First-principles data

Formula  Space group  Theory  Volume [Å³ per atom]  measured
CsTbCdSe3  Cmcm  vdW-DF3-opt2  30.8  volume 31.23 Å³/atom (153 K, diffraction)